Simulation summary

1T-SnS<sub>2</sub> by revPBE (remark: it relaxed far from the starting structure) -> formation enthalpy -0.34 eV atom⁻¹ [experiment: formation enthalpy = -153.6 kJ/mol, or -0.5307 eV/atom (298 K)]
monoclinic CsH<sub>2</sub>PO<sub>4</sub> (P2<sub>1</sub>/m) by PBE0 -> polycrystalline shear modulus G 9.22 GPa, E<sub>iso</sub> 24.2 GPa, isotropic Poisson's ratio 0.314, elastic modulus C<sub>11</sub> 81.1 GPa, elastic modulus C<sub>12</sub> 8.7 GPa, elastic modulus C<sub>13</sub> 9.8 GPa
C2 Cr3 (Pnma) by optB88-vdW -> polycrystalline shear modulus G 164 GPa, E<sub>iso</sub> 421 GPa, isotropic Poisson's ratio 0.281, elastic modulus C<sub>11</sub> 470 GPa, elastic modulus C<sub>12</sub> 218 GPa, elastic modulus C<sub>13</sub> 240 GPa [experiment: shear modulus = 182 GPa (polycrystal, ultrasonic interferometry), Young's modulus = 380 GPa (orthorhombic), Poisson's ratio = 0.22 (orthorhombic)]
γ-Ge3N4 (Fd-3m) by revPBE -> elastic modulus C<sub>33</sub> 333 GPa, elastic modulus C<sub>44</sub> 207 GPa, elastic modulus C<sub>66</sub> 207 GPa
perovskite BaZrS3 (Pnma) by DFT (PBEsol) (remark: of the electrons alone, at long wavelengths) -> refractive index n 3.19, n<sub>max</sub> − n<sub>min</sub> 0.0441
tetragonal Heusler Rh<sub>2</sub>FeSn by DFT (PBEsol) -> formation enthalpy -0.27 eV atom⁻¹
spinel Yb<sub>2</sub>CdS<sub>4</sub> by AM05 -> spin moment at the Yb site 0.41 Bohr magnetons
pyrite-type NiSe2 (Pa-3) by vdW-DF-cx -> unit-cell edge length a 5.861 angstrom [experiment: a = 5.96 Å (pyrite)]
Na2 S6 Sn2 Zn1 (Fdd2), r2SCAN+rVV10 optimized structure by evGW0 -> computed band gap 3.63 eV [experiment: band gap = 2.71 eV (orthorhombic)]
tetragonal Mn<sub>2</sub>B (I4/mcm) by revPBE -> formation enthalpy -0.39 eV atom⁻¹ [experiment: formation enthalpy = -91.6 kJ/mol (tetragonal, 298 K)]
Bi2 O5 Sr2 (Pnma) by revPBE+D3 -> formation enthalpy -1.98 eV atom⁻¹
Bi12 Ge1 O20 (I23) by PBE+D3 -> bulk modulus 59 GPa [experiment: bulk modulus = 63 GPa (powder, synchrotron X-ray diffraction under pressure)]
Cs4 Ge1 P4 Se12 (Pca2<sub>1</sub>) by RPBE (remark: it relaxed far from the starting structure) -> unit-cell edge length a 16.067 angstrom, b-axis lattice constant 8.446 angstrom, lattice constant c 26.213 angstrom [experiment: a = 14.327, b = 7.62, c = 24.63 Å (293 K, diffraction, on the paper's own axes)]
full-Heusler Ni<sub>2</sub>TiSn by LAK -> unit-cell edge length a 6.156 angstrom [experiment: a = 6.09 Å (L2_1)]
Cl1 Cr1 O1 (Pmmn) by r²SCANh, Reuss's bound, as under hydrostatic pressure -> bulk modulus 14 GPa [experiment: bulk modulus = 29 GPa (orthorhombic FeOCl-type layered ambient phase, single crystal, single-crystal x-ray diffraction in diamond anvil cell)]
trippkeite CuAs<sub>2</sub>O<sub>4</sub> by vdW-DF-cx -> volume 14.8 Å³/atom [experiment: volume = 14.65 Å³/atom (diffraction)]